Simulation summary

In the lab, AgAlSe2 (I-42d) shows a volume of 23.83 Å³/atom (diffraction). chalcopyrite silver aluminium selenide (I-42d, no. 122) was studied in PBEsol+D3(BJ), where its average volume per atom equals 23.4 Å^3/atom.
ordered Mg0.5Zn0.5O (P4/nmm, no. 129) (at 4.5 GPa) was studied in PET-OMAD-S (machine-learned potential), where its average volume per atom equals 9.3 Å^3/atom.
Within PBEsol, CGe3Si2Sn2 (Cm, no. 8) is found to have an average volume per atom of 21.3 Å^3/atom.
barium thallium telluride (BaTl2Te4) (Cccm, no. 66) was studied in PBEsol, where its average volume per atom equals 37.2 Å^3/atom.
Within HSE06, the Nb-W-Sn compound Nb3WSn2 (Amm2, no. 38) is found to have an average volume per atom of 18.4 Å^3/atom.
ordered Rb0.8K0.2H (R-3m, no. 166) (-2% biaxial strain in the (0001) plane) was studied in PBEsol, where its average volume per atom equals 24.5 Å^3/atom.
Within r2SCAN+SOC, the Sr-Pt-Cu compound SrPtCu (P-6m2, no. 187) is found to have an average volume per atom of 22.5 Å^3/atom.
Within GFN1-xTB (tight binding), indium gallium phosphide (InGa6P7) (R3m, no. 160) is found to have an average volume per atom of 22.8 Å^3/atom.
Within MACE-MPA-0 (machine-learned potential), Ag4OSe (P4mm, no. 99) is found to have an average volume per atom of 23.1 Å^3/atom.
Within r²SCAN, the Fe-Co-Pt-Ni compound Fe2CoPtNi2 (P4mm, no. 99) is found to have an average volume per atom of 12.0 Å^3/atom.
When unstrained CrB4 (Immm) is measured, the volume is 7.45 Å³/atom (diffraction). chromium tetraboride (Immm, no. 71) (-1.6% biaxial strain in the (001) plane) was studied in vdW-DF3-opt1, where its average volume per atom equals 7.1 Å^3/atom.
lanthanum cobalt germanide (LaCo2Ge2) (I4/mmm, no. 139) was studied in r²SCAN, where its average volume per atom equals 17.0 Å^3/atom.